B3LYP gives magnesium methanide [Fm-3m] (under biaxial strain of +1.5% in the (110) plane) a calculated band-gap energy of 2.05 eV.
DD-r²SCANH predicts that discandium trisulfide [C2/m] (-1.5% [010] uniaxial strain) has a calculated band-gap energy of 2.26 eV. Measurements on unstrained Sc2S3 (Fddd) find a band gap of 2.53 eV (powder, diffuse reflection spectroscopy).
DFT-HSE06 predicts that CuCd2GaSe4 [I-4] (-2.4% biaxial strain in the (110) plane) has a calculated band-gap energy of 1.21 eV.
rev-vdW-DF2 predicts that Y₃PdAg₂ intermetallic [P4/mmm] (pressure: 1 GPa) has a calculated band-gap energy of 0.00 eV.
AM05+SOC predicts that NiAs-type titanium monosulphide has a calculated band-gap energy of 0.00 eV.
DD-r²SCANH predicts that the calcium indium lead iodide CaIn₂PbI₆ [R3] has a calculated band-gap energy of 3.85 eV.
HISS predicts that HgZn₃S₃Te [R3m] has a calculated band-gap energy of 0.17 eV.
DFT-HSE06 gives CoMoCu intermetallic [P4/nmm] a calculated band-gap energy of 0.00 eV.
DFT-r2SCAN gives the scandium hafnium nitride Sc₃HfN₄ [Cmmm] a calculated band-gap energy of 0.00 eV.
HSE06+D3(BJ) gives N₂SeS₂O₂ [C2/c] a calculated band-gap energy of 2.50 eV.
DFT-r2SCAN gives wolframite-type zinc molybdenum oxide a calculated band-gap energy of 2.50 eV. As measured, it has a band gap of 3.22 eV (wolframite).
r²SCAN+D3(BJ)-ATM gives Hg₂AsI₂ [P-1] a calculated band-gap energy of 1.89 eV.
AM05+U+SOC gives MgZnHfTiN₄ [P2/m] (under biaxial strain of +1.2% in the (001) plane) a calculated band-gap energy of 0.70 eV.
HISS predicts that the tantalum selenide Ta₂Se [P4/nmm] (under biaxial strain of +1% in the (001) plane) has a calculated band-gap energy of 0.00 eV. Measurements on unstrained Ta2Se (P4/nmm) find a band gap of 0 eV (a metal, no gap).
DD-r²SCANH+SOC predicts that the beryllium silver tin sulfide BeAg₂SnS₄ [I-42m] has a calculated band-gap energy of 1.80 eV.
DFT (LDA) predicts that VPd [Pmma] (+1.5% uniaxial strain along [100], other dimensions held) has a calculated band-gap energy of 0.00 eV.
r²SCAN+D3(BJ) gives Ga₂Al₂TeSe₅ [Cm] a calculated band-gap energy of 1.47 eV.
DFT-r2SCAN predicts that RbCsMgBrCl3 [I4mm] (+3% biaxial strain in the (001) plane) has a calculated band-gap energy of 5.13 eV.
DFT-HSE06 gives the tantalum tungsten molybdenum nitride Ta₂W₂MoN₅ [P3m1] (+2.4% [0001] uniaxial strain) a calculated band-gap energy of 0.00 eV.
DFT-HSE06 gives TiNi₂Al₃ intermetallic [P4/mmm] (same cell size and shape as CoNi₂Al₃) a calculated band-gap energy of 0.00 eV.
DFT (LDA) predicts that ZrSi₂O₆ [P-31m] has a calculated band-gap energy of 3.48 eV.
DFT-HSE06 gives the indium gallium aluminum arsenide In₂Ga₂AlAs₅ [I-4m2] (same cell size and shape as In₂Ga₂AlSb₅) a calculated band-gap energy of 0.00 eV.
PBE0+SOC gives Pb2Sn4TeSe5 [C2] (remark: doubtful: the cells may differ in a second way, such as a distortion that only some of them made, so their differences needn't come from the stated change) a calculated band-gap energy of 0.81 eV.
r²SCAN+D3(BJ)-ATM gives AuCuZn₄ intermetallic [C2/m] a calculated band-gap energy of 0.00 eV.